DFT results

LDA run on lead zirconium oxide in Amm2, +1% biaxial strain in the (010) plane finished: elastic strain energy = 1.978 meV per atom, average in-plane stress (tensile positive) = 2.225 GPa
PET-MAD-S 1.6 (machine-learned potential) run on TaNbSi2 in R-3m finished: lowest optical-branch frequency at the BZ center (negative for an imaginary mode) = 116.2 cm-1
PBEsol run on rock-salt barium selenide in Fm-3m, +2.4% uniaxial strain along [111] finished: electron band mass = 0.40 m_0
r2SCAN+rVV10 run on gamma-germanium monotelluride, -1% biaxial strain in the (001) plane finished: unit-cell edge length a = 11.89 Å, lattice parameter b = 4.143 Å, cell length c = 4.291 Å, ρ_calc = 6.292 g/cm³, mean nearest-neighbor separation = 2.837 Å, smallest first-neighbour distance of tellurium = 2.837 Å [measured: unstrained GeTe (R3m): density 6.2 g/cm³ (approximate)]
MS2 run on C2InMgMn6 in Fm-3m, spins alternating (111) planes (remark: doubtful: the cell isn't fully relaxed) finished: net magnetization = 0.08 μ_B/atom
LDA run on hcp copper, +2% biaxial strain in the (11-20) plane finished: volume = 11.4 Å3/atom [measured: unstrained Cu (Fm-3m): volume 11.81 Å³/atom (diffraction)]
PBE run on IrNi3Si4 in Pm finished: unit-cell edge length a = 5.261 Å, lattice parameter b = 3.365 Å, cell length c = 5.823 Å, ρ_calc = 7.742 g/cm³, mean nearest-neighbor separation = 2.323 Å, β (conventional cell) = 90.02 deg
r2SCAN run on SbSi in Fm-3m finished: density of states within about 0.2 eV of the Fermi energy = 0.388 states/eV per atom, ⟨v_F⟩ = 14.79 10⁵ m/s
PBEsol run on Hf2KLaO6 in Amm2 finished: volume = 13.8 Å3/atom
PBEsol run on antiperovskite Ca3BiN in Pm-3m, on the lattice of Ca3AuN finished: mean nearest-neighbor separation = 2.583 Å, average distance from the Bi site to its 12 nearest neighbors = 3.374 Å
HSE03 run on PtSSe, 2D sheet finished: computed min. direct gap = 2.262 eV
r2SCAN run on FeO6RuSr2 in P4/mmm finished: net magnetization = 0.65 μ_B/atom